First-principles data

Q: What does LDA give for MgRh2Si (space group Fm-3m, cubic)?
A: The volume is 12.9 A^3/atom.

In experiments on unstrained HfO2 (monoclinic, P21/c), the band gap is 5.7 eV.
Q: What does PBEsol give for tetragonal hafnium oxide (+3% uniaxial deformation along [001])?
A: The calculated energy band gap is 4.61 eV.

Task: estimate the PBEsol+D3 result for Hg2ZnSeTe2 (space group I-4m2, tetragonal).
Answer: incompressibility 52 GPa

Task: estimate the LDA result for W3P2N (space group R32, rhombohedral).
Answer: volume 12.7 A^3/atom

Task: estimate the HSE06 result for LaTi2CoPd (space group I4mm, tetragonal).
Answer: calculated energy band gap 0.00 eV

Task: estimate the MACE-MPA-0 (machine-learned potential) result for tetragonal palladium oxide (space group P42/mmc, tetragonal) (+3% axial strain along [001] at fixed cross-section).
Answer: E_strain 9.206 meV per atom and uniaxial stress (tension positive) 7.439 GPa

Q: What does PBEsol give for HRhSe2 (space group Pmn21, orthorhombic) (with the lattice vectors of HRhS2)?
A: The calculated energy band gap is 0.00 eV.

Task: estimate the r²SCAN result for GaAl3BAs5 (space group R3m, rhombohedral) (remark: without LO-TO splitting).
Answer: maximum zone-center phonon frequency (no LO-TO splitting) 641 1/cm

Q: What does PBEsol give for CdZn3O4 (space group Pmm2)?
A: The incompressibility is 133 GPa.

Task: estimate the r²SCAN+D3(BJ) result for YBiO2I2 (space group P4mm, tetragonal) ((001) biaxial strain, ε = +2%).
Answer: a-axis length 4.033 Å, unit-cell parameter c 9.087 Å, mass density 6.557 g/cm3, mean nearest-neighbour distance 2.658 Å, min. O–1NN distance 2.270 Å and longest O–neighbour distance in the first coordination sphere 2.345 Å

Task: estimate the PET-MAD-S 1.6 (machine-learned potential) result for CuCdAs (space group P63mc) (on the lattice of CuZnAs).
Answer: min. optical phonon freq. at Γ (imag. as negative) -41.23 1/cm

Experimentally, CuAlSe2 (I-42d) has a volume of 21.54 Å³/atom (diffraction).
Task: estimate the HSE06 result for copper aluminum diselenide (space group P42/m, tetragonal).
Answer: volume 28.8 A^3/atom

Task: estimate the optB88-vdW result for Ga3AlNAs3 (space group P3m1, trigonal).
Answer: volume 20.9 A^3/atom

Q: What does PBEsol give for LaYPd2 (space group Amm2, orthorhombic)?
A: The volume is 23.0 A^3/atom.

Task: estimate the r²SCAN result for Pb3SnS4 (space group R-3m) (at 6 GPa).
Answer: min. optical phonon freq. at Γ (imag. as negative) 46.38 1/cm

In the lab, unstrained CdO (rocksalt, Fm-3m) shows a highest zone-centre phonon of 262 cm⁻¹ (infrared measurements).
Task: estimate the HSE06 result for monteponite (cadmium oxide) (+1.6% (001) biaxial strain, out-of-plane dimension fixed) (remark: without LO-TO splitting).
Answer: maximum zone-center phonon frequency (no LO-TO splitting) 250 1/cm